Computed values

MnFe3 (P4/mmm), (110) surface, 7.8 Å film by WC => calculated band gap 0.00 eV
CaZn2GaAl (I-4m2), (100) surface, 6.1 Å film by EV93 => calculated band gap 0.00 eV
BaMgAg (Pnma), (001) surface, 4.5-Å-thick slab by r²SCAN+SOC => calculated band gap 0.00 eV
hcp Sn (P63/mmc), (10-11) surface, 10.2 Å film by HSE03+SOC => calculated band gap 0.00 eV; vs expt.: bulk Sn (α): band gap = 0.0 eV (0 K, direct)
TaSn2S3Te3 (Cm) by HSE06+D3(BJ) => calculated band gap 0.00 eV
Ir7Rh3 (C2/m), (100) surface, 13.5-Å-thick slab by r²SCAN => calculated band gap 0.00 eV
AlInB8P6Sb4 (Pm) by HSE06 => calculated band gap 0.78 eV
MnCu3Al4 (P4/mmm), (110) surface, 4.1-Å-thick slab by HISS => calculated band gap 0.00 eV
BaZnAl3 (I-4m2), (100) surface, 8.9-Å-thick slab by HSE06 => calculated band gap 0.00 eV
Hf3RuPd2, slab model of the (110) surface, thickness ≈ 9 Å, Cu substituted for the outermost Pd by HSE06 => calculated band gap 0.00 eV
Co5Al (P-62m), (10-10) surface, 7.4-Å-thick slab by r²SCAN => calculated band gap 0.00 eV
YScCS (R3m) by EV93 => calculated band gap 0.00 eV
PbCdSnSe3 (C2) by r²SCANh => calculated band gap 0.49 eV
1T-TiTe2 (P-3m1) by r²SCAN+rVV10 => calculated band gap 0.00 eV; vs expt.: band gap = 0 eV (metallic, no gap)
TaCo3 (P63/mmc), (0001) surface, 8.2-Å-thick slab by HSE06 => calculated band gap 0.00 eV
Hf2Pd3Ag (P4mm) by HSE06 => calculated band gap 0.00 eV
In3GaN2As2 (Cm), (010) surface, 3.8-Å-thick slab by HSE06 => calculated band gap 2.46 eV
Au4Cu4Ge (I4/mmm), (001) surface, 7.5-Å-thick slab by HSE06 => calculated band gap 0.00 eV
Cs2PdAuO4 (Amm2), (010) surface, 5.2-Å-thick slab by r²SCAN => calculated band gap 0.00 eV
Th2NSbO, slab model of the (100) surface, ≈10-Å-thick layer by HISS => calculated band gap 0.00 eV
YPtAg2 (I4/mmm), (100) surface, 6.0-Å-thick slab by HSE06 => calculated band gap 0.00 eV
Tl4SSe (C2/m), (010) surface, 6.5-Å-thick slab by HSE06 => calculated band gap 1.16 eV
MnAg3Se4 (I-42m), (100) surface, 14.6-Å-thick slab by HSE06 => calculated band gap 0.00 eV
Zr2VSi2 (P4/mbm) by PBEsol => calculated band gap 0.00 eV
CaTaGe (P4/nmm), (101) surface, 14.3-Å-thick slab by HSE06 => calculated band gap 0.00 eV
Ba2LaRh (P4/nmm), (100) surface, 10.2 Å film by vdW-DF-cx => calculated band gap 0.00 eV
IrGa2O6, (010) film, about 10 Å thick (on the ordered crystal's own axes), with Se for the outermost O by PBEsol => calculated band gap 0.00 eV
ScSnO2 (R-3m), (11-20) surface, 9.6-Å-thick slab by HSE06 => calculated band gap 0.00 eV
Ag4Zn5, slab model of the (100) surface, approximately 8 Å thick, {110} in cubic notation, with copper replacing the outermost silver by HSE06 => calculated band gap 0.00 eV
Au2Pd3Sn2 (C2/m), (001) surface, 13.0-Å-thick slab by HSE06 => calculated band gap 0.00 eV
Ba2HfS2Se2 (I4/mmm) by N12-SX => calculated band gap 1.48 eV
BaPdSbO6 (P312), (11-20) surface, 7.9-Å-thick slab by HSE06 => calculated band gap 0.00 eV